First-principles data

SevenNet-0 (machine-learned potential) predicts that SnGe3O8 (C2/m) has an E_form of -1.64 eV per atom.
GGA-PBE gives W2Ni (I4/mmm) an E_form of 0.27 eV per atom.
SevenNet-0 (machine-learned potential) gives tetragonal ordered Mo2.5W0.5Re (P-4m2) an E_form of -0.12 eV per atom.
r²SCAN gives hexagonal Na3P (remark: doubtful: it includes the strain energy of another functional's geometry) an E_form of -0.47 eV per atom. As measured, it has a formation enthalpy of -32 kcal/mol (Na3As type).
GGA-PBEsol gives rock-salt ScS (Fm-3m) an E_form of -2.03 eV per atom. Experiment gives it a formation enthalpy of -413 kJ/mol (powder, 298 K, mass-loss Knudsen effusion).
rSCAN gives hexagonal Nb1 S2 Te2 W1 (P-6m2) (remark: doubtful: it includes the strain energy of another functional's geometry) an E_form of -0.60 eV per atom.
GGA-PBE gives SnSiO4 (C2) (remark: doubtful: it includes the strain energy of another functional's geometry) an E_form of -1.98 eV per atom.
WC gives trigonal H1 Si3 (P-3m1) (remark: doubtful: it includes the strain energy of another functional's geometry) an E_form of 0.02 eV per atom.
GGA-PBEsol predicts that hexagonal As2 Au1 Ba2 Pt1 (P-6m2) has an E_form of -0.94 eV per atom.
GGA-PBEsol gives Cs2Rb2IrCuC4 (P3m1) an E_form of 0.23 eV per atom.
GGA-PBEsol predicts that monoclinic ordered Y2Hf0.5Zr0.5SiO7 (Cm) (remark: doubtful: it includes the strain energy of another functional's geometry) has an E_form of -3.37 eV per atom.
TPSS predicts that orthorhombic Mo2 P4 Ta1 W1 (Pmm2) has an E_form of -0.65 eV per atom.